DFT results

At the v2-sregTM level, CdCoOS [P4/nmm] shows an average DOS within approximately ±0.2 eV of the Fermi level of 0.349 states/eV per atom, a spin polarization around the Fermi energy of -20.57 % and a highest spin magnetic moment among all atomic sites of 2.084 Bohr magnetons. According to mBEEF, Sc₃Ni₂Ag [P4/mmm] (on the lattice of Sc3Pd2Ag) has an average DOS within approximately ±0.2 eV of the Fermi level of 0.746 states/eV per atom. At the LDA level, NbPt [P4/nmm] shows an average DOS within approximately ±0.2 eV of the Fermi level of 0.644 states/eV per atom and a ⟨vF⟩ of 4.464 10⁵ m/s. At the LAK level, LiIn₇ [Fm3̄m] (remark: doubtful) shows an average DOS within approximately ±0.2 eV of the Fermi level of 0.381 states/eV per atom. At the LDA level, MnPd [P4/mmm] (remark: not the ground state) shows an average DOS within approximately ±0.2 eV of the Fermi level of 0.691 states/eV per atom, a ⟨vF⟩ of 4.395 10⁵ m/s, a spin polarization around the Fermi energy of -52.62 % and a highest spin magnetic moment among all atomic sites of 3.637 Bohr magnetons. In the lab, MnPd (CuAuI type, P4/mmm) shows an ordered moment of 4.4 μB (for Mn, 298 K, neutron diffraction). According to vdW-DF2, TiCoFe₄ [F4̄3m] (remark: doubtful) has an average DOS within approximately ±0.2 eV of the Fermi level of 1.456 states/eV per atom, a spin polarization around the Fermi energy of -35.42 % and a highest spin magnetic moment among all atomic sites of 1.782 Bohr magnetons. At the LAK level, ZrTi₃Si₃Ge [Pm] shows an average DOS within approximately ±0.2 eV of the Fermi level of 0.345 states/eV per atom. At the r2SCAN level, BaMn₂In₂ [I4/mmm] shows an average DOS within approximately ±0.2 eV of the Fermi level of 0.796 states/eV per atom and a highest spin magnetic moment among all atomic sites of 4.254 Bohr magnetons. At the SCAN level, β1-Cu3Al [Fm-3m] (+0.5% uniaxial strain along [111]) shows an average DOS within approximately ±0.2 eV of the Fermi level of 0.256 states/eV per atom and a ⟨vF⟩ of 12.23 10⁵ m/s. At the r2SCAN level, TaRh₃Co₃Al [Amm2] (+2.25% shear strain between [001] and [010]) shows an average DOS within approximately ±0.2 eV of the Fermi level of 0.805 states/eV per atom, an E_strain of 2.294 meV atom⁻¹ and a shearing stress (τ) of 2.540 GPa. At the mBEEF level, Y₂AuMg [Fm3̄m] (+2% biaxial strain in the (111) plane) shows an average DOS within approximately ±0.2 eV of the Fermi level of 0.711 states/eV per atom, a ⟨vF⟩ of 4.088 10⁵ m/s, an E_strain of 7.260 meV atom⁻¹ and a half-trace of the in-plane stress tensor (compression negative) of 2.336 GPa. According to PBEsol, SnReSe₄ [C2/m] has an average DOS within approximately ±0.2 eV of the Fermi level of 0.672 states/eV per atom, a spin polarization around the Fermi energy of 36.98 % and a highest spin magnetic moment among all atomic sites of 1.212 Bohr magnetons. At the WC level, YNiAl₄Sn₂ [R3̄m] shows an average DOS within approximately ±0.2 eV of the Fermi level of 0.223 states/eV per atom. At the LDA level, Fe₃Ge [Pm3̄m] (+1% biaxial strain in the (001) plane) shows an average DOS within approximately ±0.2 eV of the Fermi level of 0.940 states/eV per atom, a ⟨vF⟩ of 2.118 10⁵ m/s, a spin polarization around the Fermi energy of -67.60 % and a highest spin magnetic moment among all atomic sites of 2.183 Bohr magnetons. Experiment gives unstrained Fe3Ge (Pm-3m) an ordered moment of 2.2 μB (for Fe, magnetization and Mossbauer spectroscopy). According to LAK, La₄Ag₃Au [P4/mmm] (at 4 GPa) has an average DOS within approximately ±0.2 eV of the Fermi level of 0.964 states/eV per atom. According to r2SCAN, Ti6Y2N [P-3m1] (at 4.5 GPa) has an average DOS within approximately ±0.2 eV of the Fermi level of 0.936 states/eV per atom. According to r2SCAN, MgCo₂Zn₃Si₂ [P3m1] (on the lattice of MgRh2Zn3Si2) has an average DOS within approximately ±0.2 eV of the Fermi level of 0.347 states/eV per atom. According to r2SCAN, Ca₂Sn₄BiSb₃ [Pm] (at 8 GPa) (remark: doubtful) has an average DOS within approximately ±0.2 eV of the Fermi level of 0.329 states/eV per atom. According to SOGGA, Mg₂TiNbIr₂Zn₂ [P4̄m2] has an average DOS within approximately ±0.2 eV of the Fermi level of 0.626 states/eV per atom. According to LDA, Zr2VMnGe2 [P-4m2] has an average DOS within approximately ±0.2 eV of the Fermi level of 0.594 states/eV per atom, a spin polarization around the Fermi energy of 18.57 %, a Voigt–Reuss–Hill shear modulus of 67.52 GPa, an isotropic Young's modulus in the Voigt–Reuss–Hill (VRH) scheme of 178.4 GPa, a C11 of 217.8 GPa and a C12 of 171.4 GPa. According to HSEsol, Sc₂C [P3̄m1] (-1.5% biaxial strain in the (0001) plane) has an average DOS within approximately ±0.2 eV of the Fermi level of 0.516 states/eV per atom, a ⟨vF⟩ of 2.728 10⁵ m/s, an E_strain of 6.767 meV atom⁻¹ and a half-trace of the in-plane stress tensor (compression negative) of -4.301 GPa. According to PBEsol, Zr₂V₂C₃ [R3m] has an average DOS within approximately ±0.2 eV of the Fermi level of 0.547 states/eV per atom. At the PBEsol level, Sr5CaLi4 [P4/mmm] shows an average DOS within approximately ±0.2 eV of the Fermi level of 1.012 states/eV per atom. According to HSE06, Au₄Pb [I4/m] (remark: doubtful: it relaxed to a cell whose proportions differ from the given one's by over 8%) has an average DOS within approximately ±0.2 eV of the Fermi level of 0.277 states/eV per atom, a C11 of 110.4 GPa, a C12 of 74.99 GPa, a C13 of 103.8 GPa, a C33 of 105.0 GPa and a C44 of 47.51 GPa.